First-principles data

* monoclinic Mg5VO6 (C2/m): r²SCAN+U magnetic moment per atom 0.00 μB/atom
* orthorhombic Y2TiO3(O2)2 (Immm): r²SCAN+rVV10 magnetic moment per atom 0.00 μB/atom
* TiWN3 (P2/m): r²SCAN magnetic moment per atom 0.00 μB/atom
* monoclinic calcium zirconium selenide (P21/m): r²SCAN formation energy -1.85 eV/atom
* Zr4TaNbN6 (R3m): r²SCAN G 179 GPa, modulus of elasticity in tension 443 GPa
* orthorhombic Mn4Ni3Cu8Au (Amm2): r²SCAN magnetic moment per atom 0.00 μB/atom
* Bi2SiTe5 (P-1): r²SCAN+rVV10 crystal density 6.44 g/cm^3, energy above the convex hull of competing phases 126 meV atom⁻¹, cohesive energy of the solid 2.90 eV/atom
* tetragonal Fe5OsAl2 (P42/mcm): r²SCAN crystal density 8.71 g/cm^3, cohesive energy of the solid 5.00 eV/atom, N(E_F) 0.594 per eV per atom
* NiS2 (Pnnm): r²SCAN atomic volume 15.6 A^3/atom [observed: NiS2 (Pa-3): volume = 15.24 Å³/atom (135 K, diffraction)]
* orthorhombic Cr2Co4P3 (Pnma): r²SCAN energy above the convex hull of competing phases 1 meV atom⁻¹, cohesive energy of the solid 4.53 eV/atom, N(E_F) 0.52 per eV per atom
* monoclinic FeSeF7 (P21): r²SCAN+U+rVV10 magnetic moment per atom 0.00 μB/atom
* Y4InN5 (P3m1): r²SCAN formation energy -1.56 eV/atom
* Ti3Ag2Ge3 (Cmcm): r²SCAN formation energy -0.43 eV/atom
* triclinic Ni2MoO6 (P1): r²SCAN+U crystal density 5.09 g/cm^3, energy above the convex hull of competing phases 258 meV atom⁻¹, N(E_F) 0.05 per eV per atom
* orthorhombic AlGe2MoN5 (Imm2): r²SCAN magnetic moment per atom 0.00 μB/atom
* monoclinic Sc2GeSb2S8 (C2/m): HSE06+D3 calculated E_g^dir 0.92 eV, calculated fundamental gap including spin–orbit effects 0.88 eV, crystal density 3.64 g/cm^3, energy above the convex hull of competing phases 104 meV atom⁻¹
* rhombohedral Cr3Se4 (R-3): r²SCAN atomic volume 22.4 A^3/atom
* trigonal CaB2TeO6 (P32): r²SCAN crystal density 4.00 g/cm^3, energy above the convex hull of competing phases 14 meV atom⁻¹, cohesive energy of the solid 5.75 eV/atom
* monoclinic Lu2VO5 (P21/m): r²SCAN+U magnetic moment per atom 0.00 μB/atom
* monoclinic Fe2AlO4 (C2/c): r²SCAN+U magnetic moment per atom 0.14 μB/atom
* orthorhombic CaMo4Au2 (Cmmm): r²SCAN formation energy -0.26 eV/atom
* trigonal Hf2Co3Al (P-3m1): r²SCAN bulk modulus B_0 169 GPa
* cubic N2O4 (Im-3): r²SCAN+U+rVV10 atomic volume 12.2 A^3/atom [observed: volume = 12.94 Å³/atom (100 K, diffraction)]
* monoclinic BeGa2GeN4 (Pc): r²SCAN atomic volume 10.2 A^3/atom